Calculated properties

With SevenNet-l3i5+D3(BJ) (machine-learned potential), we obtain for Nb2O5 (Pbam) an atomic volume of 17 Å³/atom. Measurements on Nb2O5 (C2/c) find a volume of 11.91 Å³/atom (diffraction).

Calculations on VTiO4 (Pnc2) (-1% axial strain in the [001] direction) with DFT (PBEsol) yield an atomic volume of 10 Å³/atom.

With SevenNet-0+D3(BJ) (machine-learned potential), we obtain for SrBaTi2O6 (Amm2) an atomic volume of 13 Å³/atom.

With rVV10, we obtain for Ti3WSe5TeS2 (P3m1) (+4.5% shear, axes [1-100] and [0001]) a density of states within about 0.4 eV of the Fermi energy of 0.401 states/eV per atom.

With PBEsol+SOC, we obtain for a sheet of Pt3Te2 (-2% biaxial strain in its plane) (remark: doubtful) a density of states within about 0.2 eV of the Fermi energy of 0.375 states/eV per atom.

With WC, we obtain for Mg6S5Se (P3m1) an atomic volume of 23 Å³/atom.

Calculations on BiSbSTe2 (R3m) with PBE+D3(BJ) yield a cell parameter a of 4.197 angstrom, a length of lattice vector c of 28.93 angstrom, a density of 6.978 g/cc, an average distance from each atom to its closest neighbor of 2.927 angstrom, a shortest Bi–X distance (X in the first shell) of 3.026 angstrom and a longest Bi–neighbour distance in the first coordination sphere of 3.278 angstrom.

With SevenNet-l3i5 (machine-learned potential), we obtain for CsP4F13 (I-4) an atomic volume of 18 Å³/atom.